DFT results

Task: estimate the r²SCAN+U result for Co(VO)2(PO4)2 (space group P21/c).
Answer: pressure derivative of the highest mode frequency 2.6 cm-1/GPa, Grüneisen parameter of the highest-frequency mode 0.20 and bulk modulus B 88 GPa

Q: What does r²SCAN+rVV10 give for AsPO4 (space group Pnma)?
A: The pressure derivative of the highest mode frequency is 0.5 cm-1/GPa, the Grüneisen parameter of the highest-frequency mode is 0.01, the minimum mode Grüneisen parameter γ_min (ω ≥ 50 cm-1) is -0.2 and the bulk modulus B is 33 GPa.

Q: What does DFT (r2SCAN) give for Ta3LuO9 (space group P2_1/m)?
A: The pressure derivative of the highest mode frequency is 2.0 cm-1/GPa, the Grüneisen parameter of the highest-frequency mode is 0.32, the minimum mode Grüneisen parameter γ_min (ω ≥ 50 cm-1) is 0.2 and the bulk modulus B is 154 GPa.

In the lab, RuB (P-6m2) shows a bulk modulus of 261 GPa (powder).
Task: estimate the DFT (r2SCAN) result for ruthenium monoboride (space group Immm).
Answer: pressure derivative of the highest mode frequency 3.3 cm-1/GPa, Grüneisen parameter of the highest-frequency mode 1.23, minimum mode Grüneisen parameter γ_min (ω ≥ 50 cm-1) 1.22 and bulk modulus B 299 GPa

Q: What does r²SCAN+rVV10 give for NbAu3Te4 (space group P-43m)?
A: The pressure derivative of the highest mode frequency is -0.3 cm-1/GPa, the Grüneisen parameter of the highest-frequency mode is -0.04, the minimum mode Grüneisen parameter γ_min (ω ≥ 50 cm-1) is -0.3 and the bulk modulus B is 33 GPa.

Task: estimate the r²SCAN+rVV10 result for MnN2Se2 (space group C2/m).
Answer: pressure derivative of the highest mode frequency -4.6 cm-1/GPa, Grüneisen parameter of the highest-frequency mode -0.02 and bulk modulus B 12 GPa

Q: What does DFT (r2SCAN) give for LiNbO2 (space group P63/mmc)?
A: The pressure derivative of the highest mode frequency is 3.5 cm-1/GPa, the Grüneisen parameter of the highest-frequency mode is 0.78, the minimum mode Grüneisen parameter γ_min (ω ≥ 50 cm-1) is 0.66 and the bulk modulus B is 158 GPa.

Task: estimate the DFT (r2SCAN) result for Ca2TiO4 (space group Pnma).
Answer: pressure derivative of the highest mode frequency 4.1 cm-1/GPa, Grüneisen parameter of the highest-frequency mode 0.47, minimum mode Grüneisen parameter γ_min (ω ≥ 50 cm-1) -1.3 and bulk modulus B 89 GPa

Q: What does DFT (r2SCAN) give for Heusler SnTiFe2 (space group Fm-3m) (remark: In frozen waves, with the same functional and other k-points, the mode nearest to the one at 245 cm⁻¹ lies at 259, so that frequency is doubtful)?
A: The pressure derivative of the highest mode frequency is 3.5 cm-1/GPa, the Grüneisen parameter of the highest-frequency mode is 1.84, the minimum mode Grüneisen parameter γ_min (ω ≥ 50 cm-1) is 1.84 and the bulk modulus B is 131 GPa.

Q: What does r²SCAN+rVV10 give for potassium tetrabromozincate (space group P2_1)?
A: The pressure derivative of the highest mode frequency is 8.7 cm-1/GPa, the Grüneisen parameter of the highest-frequency mode is 0.55, the minimum mode Grüneisen parameter γ_min (ω ≥ 50 cm-1) is 0.2 and the bulk modulus B is 14 GPa.

Q: What does DFT (r2SCAN) give for NiRhP (space group P4/nmm)?
A: The pressure derivative of the highest mode frequency is 2.6 cm-1/GPa, the Grüneisen parameter of the highest-frequency mode is 1.28, the minimum mode Grüneisen parameter γ_min (ω ≥ 50 cm-1) is 1.28 and the bulk modulus B is 234 GPa.

Task: estimate the DFT (r2SCAN) result for AgInCr4S8 (space group F-43m).
Answer: pressure derivative of the highest mode frequency 6.1 cm-1/GPa, Grüneisen parameter of the highest-frequency mode 1.40, minimum mode Grüneisen parameter γ_min (ω ≥ 50 cm-1) -0.3 and bulk modulus B 88 GPa

Q: What does DFT (r2SCAN) give for cubic SnNbCo2?
A: The pressure derivative of the highest mode frequency is 2.3 cm-1/GPa, the Grüneisen parameter of the highest-frequency mode is 2.07, the minimum mode Grüneisen parameter γ_min (ω ≥ 50 cm-1) is 1.86 and the bulk modulus B is 187 GPa.

Measurements on SrFe2As2 (I4/mmm) find a bulk modulus of 63.63 GPa (powder, 295 K, synchrotron X-ray diffraction in helium).
Task: estimate the DFT (r2SCAN) result for Sr-122 (space group I4/mmm).
Answer: pressure derivative of the highest mode frequency 5.7 cm-1/GPa, Grüneisen parameter of the highest-frequency mode 1.33, minimum mode Grüneisen parameter γ_min (ω ≥ 50 cm-1) 0.8 and bulk modulus B 60 GPa

Q: What does DFT (r2SCAN) give for ThSi2-type yttrium disilicide (remark: In frozen waves, with the same functional and other k-points, the mode nearest to the one at 298 cm⁻¹ lies at 273, so that frequency is doubtful)?
A: The pressure derivative of the highest mode frequency is 9.6 cm-1/GPa, the Grüneisen parameter of the highest-frequency mode is 2.06, the minimum mode Grüneisen parameter γ_min (ω ≥ 50 cm-1) is 1.23 and the bulk modulus B is 92 GPa.

Task: estimate the DFT (r2SCAN) result for ZnPt5As (space group P4/mmm).
Answer: pressure derivative of the highest mode frequency 3.1 cm-1/GPa, Grüneisen parameter of the highest-frequency mode 2.88 and bulk modulus B 213 GPa